First-principles data

BaSrSi4 (space group P2/m), La substituting for Ba, 1 in 4
functional: DFT (PBEsol)
lattice constant a: 4.969 Å
lattice constant b: 4.008 Å
lattice constant c: 6.968 Å
mean distance from the doped site to its 6 nearest neighbours: 3.142 Å
change in volume per atom: -2.866 %

C54 TiSi2 (space group Fddd, #70)
functional: DFT (PBEsol)
lattice constant a: 4.758 Å
lattice constant b: 8.178 Å
lattice constant c: 8.506 Å
density: 4.176 g/cm³
mean distance to the nearest neighbour: 2.524 Å
shortest distance between two atoms: 2.517 Å
measured: a = 4.8, b = 8.268, c = 8.552 Å (diffraction, on the paper's own axes), density = 4.15 g/cm³ (orthorhombic, theoretical density)

Mn-Zn compound MnZn (space group Pm-3m, #221), Ga_Zn, 25% Ga doping
functional: DFT (PBEsol)
lattice constant a: 2.929 Å
mean distance from the doped site to its 8 nearest neighbours: 2.537 Å
change in volume per atom: -0.716 %

Ir, Ru_Ir, 1-in-27 replacement
functional: DFT (PBE)
lattice constant a: 3.869 Å
mean distance from the doped site to its 12 nearest neighbours: 2.721 Å
change in volume per atom: -0.228 %

Ti-Ta-Al compound TiTaAl4 (space group Amm2, #38), Ga_Al (site 2 of 4), 1-in-24 replacement
functional: DFT (PBEsol)
lattice constant a: 3.969 Å
lattice constant b: 3.895 Å
lattice constant c: 12.15 Å
mean distance from the doped site to its 12 nearest neighbours: 2.797 Å
change in volume per atom: -0.111 %

C4 Mo1 Si3 (space group P3m1, #156), Sb_Si (site 3 of 3), 1-in-12 replacement
functional: r2SCAN meta-GGA
lattice constant a: 3.116 Å
lattice constant c: 10.74 Å
mean distance from the doped site to its 4 nearest neighbours: 2.065 Å
change in volume per atom: 2.611 %

SiGe (space group Pmma), Sb substituting for Si, 1 in 16
functional: DFT (PBEsol)
lattice constant a: 3.943 Å
lattice constant b: 3.947 Å
lattice constant c: 5.594 Å
mean distance from the doped site to its 4 nearest neighbours: 2.606 Å
change in volume per atom: 1.534 %

ordered GaSe0.75S0.25 (space group P3m1, #156)
functional: PBE+D3(BJ)
lattice constant a: 3.728 Å
lattice constant c: 15.79 Å

gamma-TeO2
functional: DFT (PBE)
lattice constant a: 4.476 Å
lattice constant b: 5.129 Å
lattice constant c: 8.821 Å
density: 5.235 g/cm³
mean distance to the nearest neighbour: 1.905 Å
shortest distance between two atoms: 1.886 Å
measured: a = 4.343 Å (single crystal, 296 K, single-crystal X-ray diffraction, on the paper's own axes); TeO2 (tetragonal, P41212): density = 6.018 g/cm³ (298 K, X-ray density)

BaCuZnAs2 (barium copper zinc arsenide) (space group I-4m2, #119)
functional: DFT (PBE)
lattice constant a: 4.170 Å
lattice constant c: 12.75 Å

CaF2-type CoSi2
functional: DFT (PBEsol)
lattice constant a: 5.311 Å
density: 5.103 g/cm³
mean distance to the nearest neighbour: 2.300 Å
mean distance from Co to its 8 nearest neighbours: 2.300 Å
measured: a = 5.365 Å (cubic), density = 4.94 g/cm³ (fluorite, pycnometry)

In2GaAlN4 (space group P3m1)
functional: DFT (PBEsol)
lattice constant a: 3.336 Å
lattice constant c: 21.84 Å

As1 Ga1 In2 Sb2 (space group P3m1, #156)
functional: DFT (PBEsol)
lattice constant a: 4.416 Å
lattice constant c: 21.65 Å

rock-salt InTe
functional: DFT (PBE)
lattice constant a: 6.287 Å
density: 6.479 g/cm³
mean distance to the nearest neighbour: 3.144 Å
mean distance from Te to its 6 nearest neighbours: 3.144 Å
measured: a = 6.177 Å (298 K); InTe (I4/mcm): density = 6.29 g/cm³ (298 K)

vacancy-ordered double perovskite Cs2PtBr6 (space group Fm-3m), In substituting for Pt, 1 in 4
functional: r2SCAN meta-GGA
lattice constant a: 10.81 Å
mean distance from the doped site to its 6 nearest neighbours: 2.698 Å
change in volume per atom: 0.232 %

As1 B4 N2 P1 (space group P1, #1), C_N (site 1 of 2), 25% C doping
functional: DFT (PBEsol)
lattice constant a: 3.277 Å
lattice constant b: 5.084 Å
lattice constant c: 5.574 Å
mean distance from the doped site to its 3 nearest neighbours: 1.537 Å
change in volume per atom: 1.168 %

C5 Ge1 Si5 Sn1 (space group Cm, #8), In_Si (next to 3 C), 1-in-15 replacement
functional: DFT (PBEsol)
lattice constant a: 5.726 Å
lattice constant b: 9.968 Å
lattice constant c: 5.798 Å
mean distance from the doped site to its 3 nearest neighbours: 2.162 Å
change in volume per atom: 2.143 %

Al5P2As3 (space group R3m)
functional: DFT (PBE)
lattice constant a: 3.987 Å
lattice constant c: 48.84 Å

ordered Hf0.5Ti0.5Si2 (space group F222, #22)
functional: DFT (PBE)
lattice constant a: 4.941 Å
lattice constant b: 8.472 Å
lattice constant c: 8.752 Å
density: 6.141 g/cm³
mean distance to the nearest neighbour: 2.594 Å
shortest distance between two atoms: 2.577 Å

MgRh2O4 (space group I41/amd), Ru substituting for Rh, 1 in 8
functional: r2SCAN meta-GGA
lattice constant a: 6.064 Å
lattice constant c: 8.517 Å
mean distance from the doped site to its 6 nearest neighbours: 2.072 Å
change in volume per atom: 0.156 %

Fe-Co-Pd compound Fe2CoPd (space group P4/mmm, #123)
functional: DFT (PBEsol)
lattice constant a: 2.702 Å
lattice constant c: 6.689 Å
density: 9.422 g/cm³
mean distance to the nearest neighbour: 2.486 Å
shortest distance between two atoms: 2.431 Å

ordered CdS0.5Te0.5 (space group P3m1, #156)
functional: DFT (PBE)
lattice constant a: 4.431 Å
lattice constant c: 7.272 Å
density: 5.162 g/cm³
mean distance to the nearest neighbour: 2.645 Å
mean distance from Te to its 4 nearest neighbours: 2.817 Å

monoclinic BaBiO3 (space group C2/m, #12)
functional: r2SCAN meta-GGA
lattice constant a: 10.64 Å
lattice constant b: 6.151 Å
lattice constant c: 6.207 Å
density: 7.903 g/cm³
mean distance to the nearest neighbour: 2.259 Å
β of the conventional cell: 125.3 °
measured: a = 6.182, b = 6.136, c = 8.663 Å (monoclinic distorted perovskite, ceramic, 300 K, X-ray powder diffraction, on the paper's own axes); BaBiO3 (orthorhombic): density = 7.88 g/cm³

PbCdI4 (lead cadmium iodide) (space group P2/m, #10)
functional: PBE+D3(BJ)
lattice constant a: 6.876 Å
lattice constant b: 4.358 Å
lattice constant c: 7.736 Å
density: 5.926 g/cm³
mean distance to the nearest neighbour: 3.059 Å
β of the conventional cell: 90.64 °